Simulation summary

| compound | space group | case | theory | calculated smallest direct gap [eV] | experimental value |
|---|---|---|---|---|---|
| Al2Sc3N5 | R-3m | -4.5% biaxial strain in the (0001) plane | r2SCANh | 2.169 | - |
| GeSn3O4 | P4mm | on the lattice of CdSn3O4 | PBEsol | 1.283 | - |
| BN | F-43m | - | PBE0 | 11.32 | BN (hexagonal (layered), P63/mmc): smallest direct gap 6.42 eV (film, 300 K, photocurrent excitation spectroscopy) |
| SnSi11 | Cm | -2.25% uniaxial strain along [001] | PBE0@PBE | 1.685 | - |
| Pb2Cd3S4Se | Imm2 | +0.75% biaxial strain in the (001) plane | r2SCAN | 1.470 | - |
| Tl3ZnCl5 | I4/mcm | - | PBEsol | 3.077 | - |
| ZrPbN2 | P3m1 | - | GW (G0W0 from PBE) | 1.574 | - |
| Zr4S5Se3 | - | sheet | HSE06 | 1.474 | - |
| SnGeSi2O8 | Pm | - | B3LYP | 4.129 | - |
| Na2TaNbO6 | P4/mmm | - | PBE0@PBE | 4.592 | - |
| Zn5MgO6 | P3m1 | +2% biaxial strain in the (0001) plane, other dimensions held | PBE | 1.181 | - |
| gallium oxide | R3m | - | PBE | 1.693 | Ga2O3 (β, C2/m): smallest direct gap 4.9 eV (ARPES) |
| K2BaS2 | P-3m1 | - | PBE | 2.753 | - |
| MgGe2HfO5 | P3m1 | - | optB88-vdW+U | 1.123 | - |
| Sn2CdO5 | Cmcm | -1.5% biaxial strain in the (001) plane | PBE0 | 2.846 | - |
| InScN2 | R-3m | - | GW (G0W0 from PBE) | 3.391 | - |
| chalcopyrite copper gallium diselenide | - | -1.5% biaxial strain in the (001) plane | PBEsol+U | 0.561 | unstrained CuGaSe2 (chalcopyrite, I-42d): band gap 1.7 eV |
| zinc-blende SiGe | F-43m | - | LDA | 2.133 | - |
| W2Sr3O9 | R-3c | - | LDA | 3.287 | - |
| Cs6OCl4 | R-3c | -1.6% uniaxial strain along [11-20] | PBE0@PBE | 4.484 | - |
| GaInP2 | P3m1 | - | B3PW91 | 1.730 | Ga0.5In0.5P (alloy, F-43m): band gap 1.9 eV (298 K, direct, random alloy (disordered Ga/In)) |
| SrNa4S2F2 | P4/mmm | - | HSE06@PBE | 2.743 | - |
| Zn2SiGeN4 | Pc | +2% biaxial strain in the (001) plane, other dimensions held | mBJ | 3.655 | - |
| In3Si6N11 | P4bm | - | r2SCAN | 0.290 | - |